{"compound": "BAs", "space_group": "P63/mmc, No. 194", "system": "silicon substitutional on arsenic, 1-in-24 replacement", "method": "LDA", "substitution energy [eV]": 0.70}
{"compound": "K4PtNiH4", "space_group": "P4/mmm", "method": "HSEsol", "computed smallest direct gap [eV]": 0.939}
{"compound": "MgSb2O6", "space_group": "P42/mnm", "method": "PBEsol", "volume [Å³/atom]": 11.3, "observed": "volume = 10.97 Å³/atom (diffraction)"}
{"compound": "Ga4SbAs3", "space_group": "P-43m", "method": "r2SCAN", "remark": "doubtful: it includes the strain energy of another functional's geometry", "energy of mixing from GaAs and GaSb in the F-43m structure [meV/atom]": 27.12}
{"compound": "(11-20)-oriented GaAlNP surface", "space_group": "P3m1, No. 156", "system": "3.5 Å thick layer", "method": "optB86b-vdW", "electron affinity [eV]": 3.22}
{"compound": "TiNbO4", "space_group": "I-4m2, No. 119", "method": "PBE", "volume [Å³/atom]": 12.6}
{"compound": "Li2Pt", "space_group": "P6/mmm, No. 191", "method": "PBEsol", "volume [Å³/atom]": 13.1, "observed": "volume = 13.52 Å³/atom (diffraction)"}
{"compound": "WMoS3Te", "space_group": "Pm, No. 6", "method": "rev-vdW-DF2", "remark": "without LO-TO splitting", "highest zone-center phonon [cm-1]": 419}
{"compound": "Y2O3", "space_group": "R-3c, No. 167", "method": "PBEsol", "elastic constant C44 [GPa]": 65.58, "Poisson's ratio (Hill average)": 0.308, "longitudinal speed of sound in a polycrystal [km/s]": 6.663, "transverse speed of sound in a polycrystal [km/s]": 3.509, "elastic Debye temperature [K]": 481.5, "observed": "Y2O3 (Ia-3): Poisson's ratio = 0.298 (293 K), longitudinal speed of sound = 6.931 km/s (polycrystal, 99.7% dense, ultrasonic), Debye temperature = 460 K (approximate); Y2O3 (cubic, Ia-3): transverse speed of sound = 3.609 km/s (polycrystal, 298 K, resonance)"}
{"compound": "marcasite CrSb2", "method": "PBEsol", "remark": "not the ground state", "volume [Å³/atom]": 21.4, "observed": "volume = 22.59 Å³/atom (diffraction)"}
{"compound": "cubic SrTiO3", "space_group": "Pm-3m, No. 221", "method": "PBE", "volume [Å³/atom]": 12.2, "observed": "volume = 11.85 Å³/atom (diffraction)"}
{"compound": "MnSe2", "space_group": "Pa-3, No. 205", "method": "PBEsol", "remark": "not the ground state", "lattice constant a [Å]": 5.795, "density [g/cm³]": 7.267, "mean distance to the nearest neighbour [Å]": 2.398, "shortest distance between two atoms [Å]": 2.398}